Compound  Space group  System  Functional  Remark  Result  experimental value
rhombohedral Ba4IrO6  R-3c  -  r2SCAN+rVV10  -  net spin moment 0.00 μ_B/atom  -
delafossite LaCuO2  R-3m  -  HSE06 hybrid DFT  -  average volume per atom 18.1 Å³ per atom  volume = 18.10 Å³/atom (diffraction)
monoclinic Cs15SrTa8I48  C2  -  HSE06 hybrid DFT  -  computed energy gap 0.00 eV  -
Na2ICl  R-3m  (10-11) surface  r2SCAN+rVV10  -  surface energy σ 0.31 J/m^2  -
orthorhombic LiSrSb  Pnma  temperature: 300, doping: 20  a constant relaxation time in r2SCAN with spin-orbit coupling  -  CRTA Seebeck coefficient α at an n-type carrier density of 10²⁰ cm⁻³ and 300 K -118 μV K⁻¹; S (p-type, 10²⁰ cm⁻³, 300 K, constant τ) 72 μV K⁻¹  -
cubic Mg25Zn7S32  P-43m  spin polarisation off  r2SCANh  -  computed energy gap 4.26 eV  -
Ca2MgPd2  Immm  -  r2SCAN meta-GGA  -  average volume per atom 22.6 Å³ per atom  -
cubic GaHf3N4  Pm-3m  -  r2SCAN+rVV10  -  weighted surface energy γ̄ (Wulff shape) 1.09 J/m^2; area fraction of the dominant facet family in the Wulff shape 99 %; equilibrium crystal shape (ECS) flatness 1; crystal elongation from the Wulff construction 1; Wulff shape sphericity Ψ 0.91; E_form (5 nm NP) -1.356 eV per atom  -
Sc6Zr2O  P-3m1  -  r2SCAN meta-GGA  -  ρ 4.03 g/cm3; ΔE vs. competing phases 35 meV per atom; atomisation energy per atom 4.95 eV per atom; electronic density of states at the Fermi level N(EF) 0.83 per eV per atom  -
trigonal AlGeO3  P-31m  -  HSE06 hybrid DFT  -  computed smallest direct gap 5.13 eV  -
Ba3Ag3Cd2  Cmcm  (041) surface  r2SCAN meta-GGA  -  surface energy σ 0.46 J/m^2  -
tetragonal AgZnInTe3  I-42d  -  HSE06 hybrid DFT  -  computed smallest direct gap 1.23 eV; computed electronic band gap Eg with SOC included 0.96 eV; ρ 5.73 g/cm3; ΔE vs. competing phases 10 meV per atom  -
hexagonal ZnSc3N2  P63/mmc  -  r2SCAN meta-GGA  -  average volume per atom 14.3 Å³ per atom  -
orthorhombic MnFe2Ga3 (1 3 1) surface  Cmmm  -  RPBE  -  Ead of H using RPBE -0.19 eV; Ead of N using RPBE 0.25 eV; RPBE adsorption energy of H relative to that of N -0.44 eV  -
tetragonal CdBeS2 (1 1 0) surface  I-42d  -  r2SCAN+rVV10  -  ionization energy (IE) calculated with a semilocal XC functional 6.40 eV; electron affinity χ from a semilocal functional 3.45 eV  -
orthorhombic BaLu2Te4  Pnma  -  HSE06 hybrid DFT  -  computed smallest direct gap 1.35 eV; computed electronic band gap Eg with SOC included 1.09 eV  -
monoclinic TbTaO4  P2/c  -  HSE06 hybrid DFT  4f levels left out  computed energy gap 5.68 eV  TbTaO4 (C2/c): band gap = 4.0 eV (optical transmittance)
rhombohedral Lu2CoRu3  R-3m  -  r2SCAN meta-GGA  -  shear elastic modulus 48 GPa; E-modulus 131 GPa  -
triclinic CaBi4O8  P-1  -  r2SCAN meta-GGA  -  electronic part of the relative permittivity at the r²SCAN level 5.88  -
cubic Bi4Si3O12  I-43d  Cu interstitial  the study of a defect (r2SCAN, against HSE06's band edges)  -  defect formation energy E_f (EF at midgap, most favorable chemical potentials) 1.69 eV; formation energy of interstitial Cu at mid-gap, referenced to elemental Cu 1.69 eV  -
TlSbTe2  R-3m  -  r2SCAN meta-GGA  -  ρ 7.05 g/cm3; ΔE vs. competing phases -22 meV per atom; atomisation energy per atom 2.54 eV per atom  density = 7.26 g/cm³
triclinic Mg4ZrN4 (0 1 0) surface  P-1  -  r2SCAN meta-GGA  -  surface energy σ 1.46 J/m^2  -
A-site-ordered perovskite CaCu3Ti4O12  -  -  r2SCAN meta-GGA  -  net spin moment 0.00 μ_B/atom  -
orthorhombic YScAl (0 6 1) surface  Cmcm  -  r2SCAN+rVV10  -  surface energy σ 1.50 J/m^2  -
orthorhombic Zn3V2O8  Cmce  -  r2SCAN meta-GGA  -  bulk modulus K 131 GPa  bulk modulus = 120 GPa (kagome staircase, orthorhombic, XRD under pressure)
cubic ordered ZnSe0.75S0.25  P-43m  -  r2SCAN+rVV10  -  bulk modulus K 71 GPa  -
KLiCdO2  C2/m  -  r2SCAN meta-GGA  -  net spin moment 0.00 μ_B/atom  -
tetragonal Ra2AuScO4  P4/mmm  -  r2SCAN meta-GGA  -  net spin moment 0.00 μ_B/atom  -
orthorhombic La3Cu4Ga4  Immm  -  r2SCAN meta-GGA  -  shear elastic modulus 24 GPa; E-modulus 66 GPa  -
orthorhombic YAgSe2  P212121  -  r2SCAN+rVV10  -  shear elastic modulus 25 GPa; E-modulus 66 GPa  -
tetragonal Ba3Sn4Bi  I4/mcm  -  r2SCAN+rVV10  -  ΔEf -0.80 eV per atom  -
orthorhombic MgCd2Se2S  Imm2  -  r2SCAN+rVV10  -  ρ 4.62 g/cm3; ΔE vs. competing phases 48 meV per atom; atomisation energy per atom 3.16 eV per atom  -